Computed values

Compound, Space group, Case, Theory, Remark, Result, experiment
In7GaAs4Bi4, Pm, uniaxial strain ε = -1% along [010], r2SCAN, -, lattice constant a 7.840 Å; lattice constant b 4.459 Å; lattice constant c 15.03 Å; density 6.442 g/cm³; mean distance to the nearest neighbour 2.697 Å; shortest distance from Bi to its first shell of neighbours 2.728 Å, -
Ga5B3N7As, P3m1, -, r²SCAN+rVV10, -, lattice constant a 2.912 Å; lattice constant c 23.00 Å; density 5.445 g/cm³; mean distance to the nearest neighbour 1.760 Å, -
LaAg3O4, Pm-3n, -, HSE06, -, computed band gap 0.00 eV, -
Mg4CuGa, I422, -, r2SCAN, -, lattice constant a 6.581 Å; lattice constant c 5.208 Å; density 3.394 g/cm³; mean distance to the nearest neighbour 2.724 Å; shortest distance from Cu to its first shell of neighbours 2.604 Å; longest distance from Cu to its first shell of neighbours 2.785 Å, -
B6PAs3Sb2, P3m1, -, GAM, -, transverse speed of sound in a polycrystal 4.780 km/s; elastic Debye temperature 636.4 K, -
TaPt6Sn, P4/mmm, -1.5% biaxial strain in the (001) plane, r2SCAN, -, "density of states within about 0.2 eV of the Fermi level 0.507 states/eV per atom; energy relative to the unstrained cell 7.879 meV/atom; mean in-plane stress, positive in tension -5.391 GPa", -
ordered InAs0.25Sb0.75, R3m, in the unit cell of In4PSb3, PBEsol, -, density of states within about 0.2 eV of the Fermi level 0.044 states/eV per atom, -
In2Ga3P4Sb, R3m, -, r2SCAN, -, energy of formation -0.34 eV/atom, -
LaAu4Ge3, P4/mmm, -, PBEsol, -, density of states within about 0.2 eV of the Fermi level 0.394 states/eV per atom, -
BaSrCu2O8, P1, -, evGW0@PBEsol, -, computed band gap 2.00 eV, -
Mg4Sn3, Immm, pressurized to 0.5 GPa, HISS, -, density of states within about 0.2 eV of the Fermi level 0.300 states/eV per atom, -
CaCoF6, R-3m, -, TASK, -, largest spin moment on one atom 3.539 μB, -
In3AlAs2Sb2, P-4m2, uniaxial strain ε = +1.2% along [100], BEEF-vdW, -, volume 31.9 Å³/atom, -
Gd2NBi, P4/nmm, -, PBEsol+SOC, -, computed band gap 0.00 eV, -
Co3Ni, P-6m2, pressurized to 16 GPa, PBEsol, -, net moment 1.32 μB/atom, -
Mn2Fe3Co2, Cm, -, PBEsol+DMFT, -, largest lasting moment of a d shell in the paramagnet 2.047 μB; largest instantaneous moment of a d shell 2.739 μB, -
Pb7S3Se3Te, R3m, biaxially strained by -1% in the (0001) plane, PBEsol, -, volume 27.6 Å³/atom, -
CoNi3Ge2Si2, Amm2, -, MS2, -, density of states within about 0.2 eV of the Fermi level 0.178 states/eV per atom, -
SrMg4Ag5, P4/mmm, -, PET-OMat-S (machine-learned potential), -, lowest optical phonon at the zone centre (negative if imaginary) 42.40 cm⁻¹, -
AgAuSnO2, C2/c, -, HSE06, -, computed band gap 1.44 eV, -
Fe2CoNi, I4/mmm, -, vdW-DF2, -, density of states within about 0.2 eV of the Fermi level 1.154 states/eV per atom; mean Fermi velocity 2.593 10⁵ m/s; spin polarisation near the Fermi level -63.46 %; largest spin moment on one atom 2.622 μB, -
La9Fe2Sn3, P-3m1, -, PET-OMat-S (machine-learned potential), without LO-TO splitting, top optical phonon 164 cm-1, -
V3Si5C8, P3m1, in the unit cell of Ta3Si5C8, PBEsol, -, net moment 0.08 μB/atom, -
Nb2WCo4Ag, Pmmm, in the unit cell of Nb2WCo4Ni, r2SCAN, -, density of states within about 0.2 eV of the Fermi level 0.795 states/eV per atom, -
lead diselenide, Pnma, -, LDA, doubtful: it includes the strain energy of another functional's geometry, energy of formation -0.19 eV/atom, -
Ga2SbBi, P-4m2, -, PET-OMAD-S (machine-learned potential), -, energy of formation -0.03 eV/atom, -
ordered SnSe0.5Te0.5, -, sheet, PBEsol, -, ionization energy 4.06 eV, -
ScAgCu2F8, I-4, +3.6% biaxial strain in the (001) plane, r²SCAN+D3(BJ)-ATM, -, volume 12.3 Å³/atom, -
W2Co2Ni3, Cmmm, -, r2SCAN, -, volume 12.3 Å³/atom, -
ReO3-type tungsten trioxide, -, pressurized to 5 GPa, HSE06, -, volume 13.4 Å³/atom, WO3 (P21/c) at ambient pressure: volume 13.24 Å³/atom (diffraction)
SnGeSi2O8, P3, -, r2SCAN, -, lattice constant a 5.192 Å; lattice constant c 9.152 Å; density 2.919 g/cm³; mean distance to the nearest neighbour 1.648 Å, -
ordered W0.5Mo0.5S2, Cm, -, rev-vdW-DF2, -, energy of formation -1.01 eV/atom, -